Task: estimate the PBEsol result for Sb substituting for Bi in Bi2OS2 [Ibam] (1 in 12).
Answer: calculated largest eigenvalue gap in the neighborhood of the Fermi level 1.155 eV and calculated electronic gap between occupied and empty levels 1.155 eV
In the lab, undoped Bi2OS2 (tetragonal layered, CeOBiS2 type, P4/nmm) shows a band gap of 0.99 eV (powder, diffuse reflectance).

Task: estimate the HSE06 result for the neutral point defect Cd_Zn in ordered Mg0.5Cd0.25Zn0.25O [Cm] (32-atom host supercell).
Answer: calculated largest eigenvalue gap in the neighborhood of the Fermi level 2.635 eV and calculated electronic gap between occupied and empty levels 2.635 eV

Q: What does HSEsol give for the neutral point defect v_Ge (3-fold site) in a sheet of Ge2O3 (30-atom host supercell)?
A: The calculated largest eigenvalue gap in the neighborhood of the Fermi level is 4.844 eV and the calculated electronic gap between occupied and empty levels is 4.844 eV.

Q: What does HSE06 give for the neutral point defect Cu_i in Sr5Cu2O8 [I4/mmm] (45-atom host supercell)?
A: The calculated largest eigenvalue gap in the neighborhood of the Fermi level is 1.337 eV, the calculated electronic gap between occupied and empty levels is 1.337 eV, the net spin magnetisation per cell is 1 Bohr magnetons and the largest single-site spin moment (m_max) is 0.623 Bohr magnetons.

Q: What does r2SCAN give for ordered In0.5Al0.5P0.75As0.25 [P3m1]?
A: The calculated largest eigenvalue gap in the neighborhood of the Fermi level is 1.802 eV and the calculated electronic gap between occupied and empty levels is 1.802 eV.

Q: What does B3LYP give for CuHg2InS4 [Pmn21]?
A: The calculated largest eigenvalue gap in the neighborhood of the Fermi level is 0.972 eV and the calculated electronic gap between occupied and empty levels is 0.972 eV.

Task: estimate the WC result for the neutral point defect Se_Ag in SrScAgSSe2 [Cmcm] (36-atom host supercell).
Answer: calculated largest eigenvalue gap in the neighborhood of the Fermi level 0.694 eV and calculated electronic gap between occupied and empty levels 0.000 eV

Task: estimate the r2SCANh result for ordered In0.25Al0.75P [Cm].
Answer: calculated largest eigenvalue gap in the neighborhood of the Fermi level 2.553 eV and calculated electronic gap between occupied and empty levels 2.553 eV

Task: estimate the HSE06 result for the point defect Ti_Ga in α-gallia (1-in-16 replacement).
Answer: calculated largest eigenvalue gap in the neighborhood of the Fermi level 3.299 eV, calculated electronic gap between occupied and empty levels 1.472 eV, net spin magnetisation per cell 1 Bohr magnetons and largest single-site spin moment (m_max) 0.886 Bohr magnetons
In the lab, undoped Ga2O3 (α, corundum, R-3c) shows a band gap of 5.1 eV.

Q: What does DD-r2SCANH give for the neutral point defect Zn_Cd in ordered Mg0.25Cd0.5Zn0.25Se [P-42m] (32-atom host supercell)?
A: The calculated largest eigenvalue gap in the neighborhood of the Fermi level is 2.601 eV and the calculated electronic gap between occupied and empty levels is 2.601 eV.

Task: estimate the r2SCAN result for ordered In0.625Al0.375As [Cm].
Answer: calculated largest eigenvalue gap in the neighborhood of the Fermi level 0.836 eV and calculated electronic gap between occupied and empty levels 0.836 eV

Q: What does HSE06 give for the point defect Mo_Zn in zinc monoxide (ZnO) (1-in-18 replacement) (remark: doubtful: the moment doesn't fit the electron count, so bands are partly filled on this k-mesh)?
A: The calculated largest eigenvalue gap in the neighborhood of the Fermi level is 1.382 eV, the calculated electronic gap between occupied and empty levels is 0.000 eV, the net spin magnetisation per cell is 2.25 Bohr magnetons and the largest single-site spin moment (m_max) is 1.738 Bohr magnetons.
As measured, undoped ZnO (wurtzite, P63mc) has a band gap of 3.37 eV.